Crystal, Space group, System, lab value, Functional, Remark, V/N [Å³/atom]
2H-CuGaO2, P63/mmc, -1% uniaxial strain along [0001], unstrained CuGaO2 (R-3m): volume = 11.32 Å³/atom (diffraction), MACE-MPA-0 (machine-learned potential), -, 11
CoPd₃, R3̄m, at 15 GPa, -, LDA, -, 13
MnPtSe₃S, Pm, spins parallel, -, optB86b-vdW, -, 20
FeCoGa, P63/mmc, -, -, MACE-MPA-0 (machine-learned potential), -, 12
MoOs₃, Pmmn, -, -, HSE06, -, 14
W₂Nb, Cmcm, -, -, r²SCAN, -, 17
MgCd₄O₅, I4/m, +1% uniaxial strain along [100], -, HSE06, -, 13
Ce₂N₂Cl₅, Cmmm, at 1 GPa, -, optB88-vdW, "doubtful: the run may have ended in a false, metastable or unconverged electronic or spin state", 26
Ga₆NP₅, P3m1, -, -, PET-OMat-S (machine-learned potential), -, 19
Ba5Zn6, P-6m2, -, -, PET-OMat-S (machine-learned potential), -, 32
Na₅AgAs₂, R3̄m, -, -, HSE06, -, 24
Nb₂Ta₂S₅Se₃, P3m1, at 3 GPa, -, rev-vdW-DF2, -, 19
BaMgC₂N₄, R3̄m, -, -, WC, -, 15
C₃₁H₁₆Br₂N₉, P1̄, -, "volume = 12.22 Å³/atom (293 K, diffraction)", rVV10, -, 12
Mn2Co3Si, Cmmm, -, -, SevenNet-0 (machine-learned potential), -, 11
Al₈As₃Sb₅, R3m, R3m order with 12% unlike pairs, -, r²SCAN, -, 27
WCrNi₆, Pmm2, -, -, PET-OMat-S (machine-learned potential), -, 11
LiMnBi, P4/nmm, -, -, PBEsol, -, 22
PdInSn, P4mm, at 4 GPa, -, PBEsol, -, 20
Ti₂NiZn₅, I4/mmm, -0.5% biaxial strain in the (110) plane, -, PBEsol, -, 14
chalcopyrite-type CuPN₂, -, -, -, PET-OMat-S (machine-learned potential), -, 10
In₅GaN₃As₃, P3m1, at 20 GPa, -, MACE-MPA-0 (machine-learned potential), -, 15
scheelite-type BaMoO4, I41/a, -, "volume = 16.67 Å³/atom (298 K, diffraction)", PET-MAD-S 1.6 (machine-learned potential), -, 17
LiZnCdGaSe₄, I4̄, +0.75% biaxial strain in the (110) plane, -, HSE06, -, 25